Computed values

Compound & Space group & System & Functional & Remark & Result & experiment \\
\hline
monoclinic ZrSiN$_2$O & #9 & - & SevenNet-l3i5 (machine-learned potential) & - & formation energy -1.80 eV/atom & - \\
BiSbTe$_3$ & - & free-standing 2D crystal, double layer, interlayer rotation 180°, Te over a subsurface Te site & PET-MAD-S 1.6+D3(BJ) (machine-learned potential) & - & binding energy of the two layers 0.315 J/m² & - \\
tetragonal FeSrO$_2$ & #123 & - & PBEsol & - & density of states within about 0.4 eV of the Fermi level 0.470 states/eV per atom; spin polarisation near the Fermi level -60.43 %; largest spin moment on one atom 2.718 μB & ordered moment = 3.6 μB (for Fe, at 10 K, by neutron diffraction, on a powder) \\
AlAs & P63mc & - & r2SCAN & - & density of states within about 0.4 eV of the Fermi level 0.405 states/eV per atom & - \\
PtSSe & - & sheet, two layers, turned 180°, Se over S & PBE & doubtful & ionization energy 6.30 eV & - \\
rock-salt CaSe & Fm-3m & - & GW (G0W0 from PBEsol) & - & calculated band gap 3.54 eV & band gap = 3.85 eV (NaCl structure, 2 K, indirect, X-Gamma) \\
GaAlSbAs & Pm & 3 + 3 superlattice & PBE & - & density 4.547 g/cm³; mean distance to the nearest neighbour 2.552 Å; lattice constant a 7.306 Å; lattice constant b 12.75 Å; lattice constant c 7.311 Å; β of the conventional cell 109.3 ° & - \\
monoclinic NbTaZr$_2$N$_4$ & #8 & superlattice, 1/1 stacking & r2SCAN & - & mean distance from Ta to its 6 nearest neighbours 2.215 Å; mean distance from Nb to its 6 nearest neighbours 2.234 Å & - \\
cubic perovskite CsCdF3 & Pm-3m & - & PW91 & doubtful: it includes the strain energy of another functional's geometry & formation energy -2.46 eV/atom & - \\
monoclinic CdCaCl$_4$ & #12 & - & PBE+D3 & doubtful & hole mass (harmonic mean over directions) 1.281 m_e & - \\
CuPt-ordered GaP$_{0.5}$As$_{0.5}$ & - & - & PBEsol & - & volume 21.3 Å³/atom & - \\
orthorhombic NiCoFe$_2$B$_4$ & #25 & superlattice, 1/1 stacking & PW91 & - & largest spin moment on one atom 0.766 μB & - \\
trigonal Ge$_2$NbSiC$_2$Sn$_2$ & #156 & superlattice, 1/1 stacking & WC & - & calculated band gap 0.00 eV & - \\
Cu2InGaO4 & P-6m2 & 2 + 2 superlattice & MACE-MPA-0 (machine-learned potential) & - & shear modulus (Hill average) 44.06 GPa; Young's modulus (Hill average) 118.6 GPa; Poisson's ratio (Hill average) 0.346; longitudinal speed of sound in a polycrystal 5.580 km/s; transverse speed of sound in a polycrystal 2.705 km/s; elastic Debye temperature 385.4 K & - \\
PtSe$_2$ (platinum(IV) selenide) & - & free-standing 2D crystal, bilayer, 0° twist, Se atop Pt & HSE06@PBE & - & calculated band gap 1.03 eV & - \\
VPO$_3$ & - & free-standing 2D crystal, untwisted bilayer, O over a subsurface O site of the other layer & PBE+D3(BJ) & - & spacing of the two layers' centres 5.726 Å & - \\
WSeTe & - & sheet, two layers, parallel, Te over Se & BLYP & - & calculated band gap 0.78 eV & - \\
trigonal CdZnSeTe & #156 & superlattice, 2/2 stacking & PBEsol & - & formation energy -0.46 eV/atom & - \\
C (carbon) & - & free-standing 2D crystal, bilayer, 0° twist, C atop C & revTPSS & doubtful: it includes the strain energy of another functional's geometry & binding energy of the two layers -0.072 J/m² & - \\
hexagonal WTaSe$_4$ & #187 & - & rev-vdW-DF2 & - & volume 21.3 Å³/atom & - \\
monoclinic Sn$_2$Pd$_2$AuCuAg$_2$ & #6 & superlattice, 1/1 stacking & PBEsol & - & density 11.41 g/cm³; mean distance to the nearest neighbour 2.716 Å; lattice constant a 5.280 Å; lattice constant b 4.490 Å; lattice constant c 5.697 Å; β of the conventional cell 93.41 ° & - \\
trigonal Al$_2$In$_2$PNSb$_2$ & #156 & superlattice, 1/1 stacking & PBE & - & volume 25.4 Å³/atom & - \\
tetragonal ordered AlSb$_{0.5}$As$_{0.5}$ & #115 & superlattice, 1/1 stacking & RPBE & - & hole mass (harmonic mean over directions) 0.188 m_e & - \\
rhombohedral AlZnPS & #160 & - & PBEsol & - & calculated band gap 1.97 eV & - \\
trigonal NbTiZrN$_3$ & #156 & - & r2SCAN & - & formation energy -1.65 eV/atom & - \\
orthorhombic WTaTi & #74 & - & EAM (force field) & - & volume 18.1 Å³/atom & - \\
orthorhombic ordered ZnSe$_{0.5}$S$_{0.5}$ & #31 & - & PBEsol & - & mean electron effective mass 0.13 m_e & - \\
Pt (platinum) & - & - & PET-OMAD-S (machine-learned potential) & - & volume 15.0 Å³/atom & volume = 15.09 Å³/atom (diffraction) \\
orthorhombic Zr$_2$TiHfN$_4$ & #25 & superlattice, 2/2 stacking & MACE-MPA-0 (machine-learned potential) & - & volume 11.4 Å³/atom & - \\
hexagonal Fe$_2$SbTe & #187 & - & HSE06 & - & largest spin moment on one atom 2.526 μB & - \\
CoNiAsP & P-3m1 & 4 + 4 superlattice & PBE & - & density of states within about 0.4 eV of the Fermi level 0.621 states/eV per atom & - \\
rhombohedral YAlO$_3$ (yttrium monoaluminate) & #167 & - & PBE & - & formation energy -3.26 eV/atom & YAlO3 (perovskite, Pnma): formation enthalpy = -1813.4 kJ/mol (298 K) \\